{"formula": "cubic Pa₃Si", "sg": "No. 221", "case": "(211) surface plane", "xc": "PBE", "surface energy [J/m2]": 1.7}
{"formula": "Si", "xc": "TASK", "calculated excess of the least direct gap over the band gap in TASK [eV]": 1.75}
{"formula": "rhombohedral InScF₆", "sg": "No. 148", "xc": "r2SCAN", "net magnetic moment [μB/atom]": 0.0}
{"formula": "rock-salt MnO", "sg": "Fm-3m", "experimental value": "band gap 4.1 eV (powder, O K-edge x-ray emission and absorption)", "xc": "r2SCAN+U", "calculated band gap [eV]": 2.1}
{"formula": "tetragonal Be₂Ni₂La", "sg": "No. 139", "case": "(103) surface plane, no spin", "xc": "r2SCAN", "work function [eV]": 3.5}
{"formula": "Al2O3: α-Al2O3 with 1 O and 4 H added, in charge state +2, structure f0ffe0", "xc": "PBEsol", "energy from the start [eV]": -2.12}
{"formula": "orthorhombic MnMo₂B₄", "sg": "No. 71", "xc": "r2SCAN", "density [g/cm³]": 7.31, "energy above competing phases [meV/atom]": 98, "cohesive energy [eV/atom]": 5.99, "states at Fermi level [per eV per atom]": 0.36}
{"formula": "NdPaN2Se", "sg": "Pnnm", "xc": "r2SCAN", "volume [Å³/atom]": 19}
{"formula": "aluminum-doped 4H-SiC with a doping concentration of 10^20.25 cm⁻³, annealed at 1250 °C after growth at 2200 °C, an anion share of 1 and a hydrogen pressure of 10^−3 bar", "xc": "r2SCAN", "remark": "hydrogen from H2 or its compound with the anion, whichever gives it the lower chemical potential; in holes, at the solubility limit", "log10 of the doping limit per cm³": 20.65}
{"formula": "LiLa2NbO6", "sg": "P21/c", "xc": "r2SCAN", "density [g/cm³]": 6.10, "energy above competing phases [meV/atom]": 5, "cohesive energy [eV/atom]": 6.61}
{"formula": "hexagonal ThNa₂H₆", "sg": "No. 189", "xc": "r2SCAN", "calculated band gap [eV]": 3.6}
{"formula": "zircon-type NbBO₄", "xc": "r2SCAN+D4", "formation energy [eV/atom]": -2.8}
{"formula": "orthorhombic PtBa₃O", "sg": "No. 63", "xc": "r2SCAN+rVV10", "volume [Å³/atom]": 29}
{"formula": "La2CoAlO6", "sg": "R-3", "xc": "r2SCAN+U", "formation energy [eV/atom]": -3.1}
{"formula": "rhombohedral AlBe₄Ni", "sg": "No. 166", "xc": "r2SCAN", "formation energy [eV/atom]": -0.3}
{"formula": "2% compressively strained CH₃/Si₅/H slab at a sheet electron concentration of 9 × 10^12 cm^-2", "xc": "LDA (rigid bands)", "Stark shift of the gap [meV]": -31, "capacitance-equivalent thickness [nm]": 1.78}